Computed values

Within a model fitted to full electron-phonon transport (PBEsol, on bands fitted to HSE06's, with spin-orbit coupling), AgAlSi2AsP3 (space group P1) (carriers: holes) is found to have a peak thermoelectric power factor for hole doping of 28 μW/(cm K²).
Within r2SCAN+rVV10, TiTeSe₂O₈ (space group #73) is found to have a V/N of 13.3 Å3/atom.
Within r2SCAN+rVV10, Zn₂HgAsI₃(122) surface (space group #25) is found to have a surface formation energy of 0.29 J m⁻².
Within r2SCAN meta-GGA, LuScAl2O6 (space group Pmn21) is found to have a density of 6.39 g cm⁻³ and a cohesive energy E_c of 6.84 eV atom⁻¹.
Within HSE06 hybrid DFT, WBi₂O₆ (space group #41) is found to have a theoretical smallest direct gap of 3.55 eV, a density of 9.12 g cm⁻³ and an energy above the convex hull of competing phases of -37 meV/atom. In experiments on WBi2O6 (Pca21), the density is 9.5 g/cm³.
NbTlSe₃ (space group #36) was studied in r2SCAN+rVV10, where its r2SCAN-BTE phonon thermal conductivity at room temperature, maximised over all directions equals 2.43 W/(m·K).
Ta2MoO6 (space group P42/mnm) was studied in r2SCAN meta-GGA, where its ΔE_f equals -2.62 eV atom⁻¹.
ScGeO(100) surface (space group #129) was studied in r2SCAN meta-GGA, where its E_vac − E_F equals 3.78 eV.
AgGaGeSe4 (space group I-4) was studied in r2SCAN+rVV10, where its theoretical smallest direct gap equals 1.66 eV. Experimentally, Ag0.5Ga0.5Ge0.5Se2 (alloy, I-42d) has a band gap of 1.86 eV.
Within r2SCAN meta-GGA, zincblende GeC (temperature: 300, grain: 20) is found to have a r2SCAN-BTE phonon thermal conductivity at room temperature, maximised over all directions of 286.72 W/(m·K), a directionally averaged lattice thermal conductivity κ_l at room temperature for a monoisotopic composition (Peierls–Boltzmann equation, r2SCAN) of 1172.33 W/(m·K), a four-phonon (4ph) share of scattering among the phonons responsible for heat transport at room temperature from the Peierls–Boltzmann equation in r2SCAN of 2.0 %, a Λ at κ_cum/κ_L = 0.5 (r2SCAN phonon BTE, 300 K) of 436.3 nm, a κ_ph,a (300 K, r2SCAN BTE) of 286.72 W/(m·K) and a r2SCAN lattice thermal conductivity κ_L in the b direction at room temperature from the phonon Boltzmann equation of 286.72 W/(m·K).
TiRh₂MgO₆ (space group #146) was studied in r2SCAN+U, where its ΔE_f equals -2.08 eV atom⁻¹.
The (111) surface of ScAsS (space group P4/nmm) was studied in r2SCAN meta-GGA, where its surface formation energy equals 0.62 J m⁻².
Within r2SCAN meta-GGA, Bi2GeO5 (space group Cmc21) is found to have a bulk elastic modulus of 67 GPa.
Within r2SCAN+rVV10, Bi₂Ag₄O₅ (space group #52) is found to have a density of 8.79 g cm⁻³, an energy above the convex hull of competing phases of 7 meV/atom and a cohesive energy E_c of 3.61 eV atom⁻¹.
CuO (space group #131) (temperature: 300) was studied in r2SCAN+U (remark: without scattering by spins), where its largest principal value of the r2SCAN+U BTE lattice thermal conductivity tensor at room temperature equals 68.40 W/(m·K), its κ_l,avg (300 K, isotopically pure, BTE, r²SCAN+U) equals 58.10 W/(m·K), its BTE-calculated LTC along the a axis at room temperature using r2SCAN+U equals 68.40 W/(m·K), its r2SCAN+U phonon thermal conductivity in the b direction at room temperature from the Boltzmann transport equation equals 68.40 W/(m·K) and its c-axis lattice thermal conductivity at room temperature from the Boltzmann transport equation with r2SCAN+U equals 32.45 W/(m·K). In experiments on CuO (C2/c), the thermal conductivity is 13.5 W/(m K) (298 K).
Within r2SCAN meta-GGA, the (10-1) surface of BaSc3Te6 (space group C2/m) is found to have a surface formation energy of 0.36 J m⁻².
WVCrO₆ (space group #102) was studied in r2SCAN+U, where its total magnetic moment per atom equals 0.00 μB per atom.
GaCdTlCs₂Se₄ (space group #19) was studied in HSE06 hybrid DFT, where its theoretical E_g equals 2.73 eV.
Within r2SCAN meta-GGA, BaSr3In5Ga3Ge15 (space group R3) (temperature: 300) is found to have a r2SCAN BTE lattice thermal conductivity along c at room temperature of 0.45 W/(m·K).
Within r2SCAN meta-GGA, FeMn₅As₄ (space group #115) is found to have a total magnetic moment per atom of 0.00 μB per atom.
TlAuZr (space group #216) (temperature: 300) was studied in r2SCAN meta-GGA, where its r2SCAN BTE lattice thermal conductivity along c at room temperature equals 8.94 W/(m·K).
Ba4PtBi2 (space group I-42d) (temperature: 600, bands: hse06, carriers: electrons, doping: 19) was studied in phonons at Γ and the response to a field (r2SCAN+rVV10), where its relative permittivity ε_r (static, AMSET input) equals 35.2 and its effective polar optical phonon energy equals 9 meV.
Within r2SCAN meta-GGA, Fe2CoPd (space group Fm-3m) is found to have a V/N of 12.8 Å3/atom.
WTiZnLiO₆ (space group #146) was studied in r2SCAN+rVV10, where its current spin polarisation (positive for majority spin) equals 0.00 %, its RMS Fermi velocity v_F,rms equals 3.62 10⁵ m/s, its lowest Drude plasma frequency in any crystal direction equals 2.95 eV, its bulk resistivity times mean free path, ρ_0λ equals 18.2 10⁻¹⁶ Ω m², its best-axis resistivity scaling figure of merit ρ_0 × λ equals 15.2 10⁻¹⁶ Ω m² and its ρ × λ (worst-case axis) equals 20.1 10⁻¹⁶ Ω m².
vasilite (Pd₁₆S₇) was studied in r2SCAN meta-GGA, where its V/N equals 15.8 Å3/atom. In experiments on Pd16S7 (I-43m), the volume is 15.48 Å³/atom (diffraction).
Within r2SCAN+rVV10, BaZrTe3 (space group Pnma) is found to have a bulk elastic modulus of 46 GPa.
Cu5Te4 (space group P4mm) was studied in r2SCAN meta-GGA, where its RMS Fermi velocity v_F,rms equals 5.11 10⁵ m/s, its ħω_p,a equals 4.18 eV, its intraband plasma frequency for b-axis polarisation equals 4.18 eV and its unscreened plasma frequency along c equals 3.16 eV.
Within HSE06 hybrid DFT, CaSiTeO₆ (space group #149) (temperature: 300) is found to have a BTE-calculated κ_latt in the direction of easiest heat flow at room temperature (DFT-HSE06) of 17.69 W/(m·K), an average isotopically pure lattice thermal conductivity at room temperature (BTE, HSE06) of 14.09 W/(m·K), a fraction of the scattering of heat-carrying phonons arising from four-phonon (4ph) processes in an HSE06 Boltzmann transport calculation at room temperature of 3.0 %, a phonon mean free path at which the normalized cumulative κ_L reaches 0.5 (BTE with HSE06, T = 300 K) of 44.4 nm, a κ_L along a at room temperature (HSE06, BTE) of 17.69 W/(m·K) and a κ_L along b at room temperature (BTE, HSE06) of 17.69 W/(m·K).
Within r2SCAN+U+rVV10, NiMg₃O₄ (space group #139) is found to have a V/N of 9.2 Å3/atom.
InAl3Bi3As (space group R3m) was studied in r2SCAN meta-GGA, where its bulk elastic modulus equals 47 GPa.
Zr₃Ce₄Pb₃O₂₀ (space group #25) was studied in HSE06 hybrid DFT, where its theoretical E_g equals 2.42 eV.
Within r2SCAN meta-GGA, ScCaSrN₂ (space group #156) is found to have a density of 3.50 g cm⁻³, an energy above the convex hull of competing phases of 147 meV/atom, a cohesive energy E_c of 4.70 eV atom⁻¹ and a density of states at the Fermi energy of 0.14 per eV per atom.